First-principles data

r²SCAN+rVV10 gives cubic Cd₄Te₃Se (space group P4̄3m, no. 215) an energy of formation of -0.56 eV/atom.
r²SCAN+rVV10 predicts that tetragonal CaIrBe (space group P4/nmm, no. 129) has an energy of formation of -0.46 eV/atom.
r2SCAN meta-GGA gives cubic Nb₃Co₂Si (space group Fd3̄m, no. 227) an energy of formation of -0.34 eV/atom.
r²SCAN+rVV10 gives monoclinic PrCuS₂ (space group P2₁/c, no. 14) an energy of formation of -1.63 eV/atom.
r²SCANh gives Sc16In15AlO48 (space group R3) an energy of formation of -2.88 eV/atom.
DFT (PBEsol) predicts that orthorhombic Hf₃CN₂ (space group Immm, no. 71) has an energy of formation of -1.64 eV/atom.
PBE0 gives Sr3CaO4 (space group Pm-3m) an energy of formation of -2.81 eV/atom.
r2SCAN meta-GGA gives LuScRh8B8 (space group P-4m2) an energy of formation of -0.60 eV/atom.
r²SCAN+rVV10 gives monoclinic AlTeI (space group P2₁/c, no. 14) an energy of formation of -0.65 eV/atom.
r2SCAN meta-GGA predicts that La3Pt2Si3 (space group Cmcm) has an energy of formation of -1.13 eV/atom.
r2SCAN meta-GGA gives PdSi7O16 (space group C2) an energy of formation of -2.54 eV/atom.
r²SCANh predicts that monoclinic Ag₂₄Sb₇SiS₃₂ (space group Cm, no. 8) has an energy of formation of -0.23 eV/atom.
r²SCAN+U gives triclinic Cu₈Mn₇PdO₁₆ (space group P1̄, no. 2) an energy of formation of -1.38 eV/atom.
r2SCAN meta-GGA predicts that tetragonal W₂Mo (space group I4/mmm, no. 139) has an energy of formation of -0.01 eV/atom.
r²SCAN+D4 gives 2H-TaS₂ (space group P6₃/mmc, no. 194) an energy of formation of -1.22 eV/atom. In the lab, it shows a formation enthalpy of -354 kJ/mol (powder, Kubaschewski's thermochemical tables).
r²SCAN+rVV10 gives monoclinic In₃GaSnSb₂Te (space group Cm, no. 8) an energy of formation of -0.19 eV/atom.
r2SCAN meta-GGA gives cubic Zr₆Ru₇Ga₁₇ (space group Fm3̄m, no. 225) an energy of formation of -0.59 eV/atom.
r2SCAN meta-GGA predicts that monoclinic Cu₂Al₂Te₃S (space group C2, no. 5) has an energy of formation of -0.53 eV/atom.
r²SCAN+rVV10 predicts that monoclinic ZnZrNb₂O₈ (space group P2, no. 3) has an energy of formation of -2.95 eV/atom.
r²SCAN+rVV10 gives rhombohedral K₃SbSe₄ (space group R3c, no. 161) an energy of formation of -1.03 eV/atom.
r²SCAN+U+rVV10 gives sarcopside-type Ni3(PO4)2 (space group P21/c) an energy of formation of -1.98 eV/atom.
r2SCAN meta-GGA predicts that monoclinic Mn₅Ga₆ (space group C2/m, no. 12) has an energy of formation of -0.18 eV/atom.
r2SCAN meta-GGA predicts that rhombohedral Hf₃Rh₄ (space group R3̄, no. 148) has an energy of formation of -0.95 eV/atom.
r2SCAN meta-GGA predicts that orthorhombic NbMoB (space group Cmcm, no. 63) has an energy of formation of -0.56 eV/atom.
r2SCAN meta-GGA gives triclinic Sr₄Hf₃SnO₁₂ (space group P1̄, no. 2) an energy of formation of -3.37 eV/atom.
r2SCAN meta-GGA predicts that monoclinic BaSr(O₂)₂ (space group C2/m, no. 12) has an energy of formation of -2.06 eV/atom.
r²SCAN+rVV10 predicts that monoclinic Ge₃SbTe₆ (space group P2₁/m, no. 11) has an energy of formation of 0.02 eV/atom.
r²SCAN+D4 gives trigonal GeSb₄Se₄ (space group P3̄m1, no. 164) an energy of formation of -0.17 eV/atom.
r²SCAN+rVV10 gives rhombohedral GaAl₄Sb₅ (space group R3m, no. 160) an energy of formation of -0.23 eV/atom.
DFT (PBEsol) gives MgHf3N4 (space group Pm-3m) an energy of formation of -1.76 eV/atom.
HSE06 hybrid DFT gives orthorhombic Al₂GeTe (space group Pna2₁, no. 33) an energy of formation of -0.27 eV/atom.
r²SCAN+rVV10 predicts that K2PdC2 (space group P-3m1) has an energy of formation of -0.03 eV/atom.